## zinc-blende cadmium selenide(110) surface, 12.9 Å thick film
DFT-HSE06 results
computed direct gap Eg,dir: 2.103 eV
experiment: bulk CdSe (zincblende, F-43m): band gap 1.7 eV (300 K)

## Cd10Hg2SeSTe10 in P1
DFT (LDA) results
computed bandgap: 0.2 eV

## CoNiGeSi in P21, (100) surface, 13.7 Å film
DFT-PBE results
nearest-neighbor distance averaged over all atoms: 2.337 Å
film thickness (nucleus to nucleus): 12.53 Å
smallest interatomic separation: 2.284 Å

## RuTeSe in Pmn21
DFT-PBE results
remark: doubtful: it includes the strain energy of another functional's geometry
formation enthalpy: -0.3 eV per atom

## Au2S3I in R-3m
DFT-PBEsol results
electronic density of states near the Fermi level (within about 0.4 eV): 0.568 states/eV per atom

## beta-SrSi2 in I41/amd, (100) surface, 6.6 Å film
DFT-PBEsol results
remark: doubtful
electronic density of states near the Fermi level (within about 0.2 eV): 0.484 states/eV per atom

## BaLaFe2O6 in Fm-3m
DFT (LDA) results
density: 7.305 g/cm^3
nearest-neighbor distance averaged over all atoms: 2.059 Å
lattice constant a: 7.606 Å
mean separation ⟨d⟩ between barium and its 12 closest neighbors: 2.689 Å
mean separation ⟨d⟩ between lanthanum and its 12 closest neighbors: 2.689 Å

## SnSiGe2O8 in P-1
rigid-ion Morse (force field) results
isotropic shear modulus μ (Hill approximation): 143.9 GPa
E_Hill: 366.5 GPa
largest normal-mode wavenumber at the simulation cell's Brillouin-zone center: 957.1 1/cm
E_mix (ref. SnGe3O8 and SnSi3O8, both C2/m): 6.164 meV/atom
νH: 0.274
polycrystalline longitudinal sound velocity: 8.791 km/s

## rhombohedral molybdenum disulfide, two-dimensional (2D) nanosheet, 4 monolayers
PBE+D3(BJ) results
effective mass of electrons: 0.74 m₀

## B2 cobalt aluminide(110) surface, 6.0 Å thick film
DFT-PBEsol results
γ_surf: 2.5 J/m²

## Fe2PtNi3(110) surface in P4/mmm, 3.6 Å thick film
DFT-PBEsol results
vacuum work function: 5.0 eV

## InAlN2(11-20) surface in P3m1, 9.8 Å thick film
PBEsol+D3 results
ionization potential: 5.3 eV

## graphite (carbon) in P63/mmc, two-dimensional (2D) nanosheet, 1-layer
HSEsol results
remark: doubtful
vacuum work function: 4.4 eV
experiment: C (graphene, P63/mmc): work function 4.31 eV (monolayer, film, 300 K, scanning Kelvin probe microscopy with gold-calibrated tip)

## RhGe in P63mc
DFT-PBE results
lattice constant a: 3.728 Å
c: 6.879 Å
density: 7.040 g/cm^3
nearest-neighbor distance averaged over all atoms: 2.380 Å
smallest interatomic separation: 2.380 Å
experiment: RhGe (orthorhombic, Pnma): density 9.7 g/cm³

## Cd2Zn2Se3S in Fmm2
DFT-PBE results
volume per atom: 26 A^3/atom

## TiMoSe4, sheet
DFT-HSE06 results
computed bandgap: 0.0 eV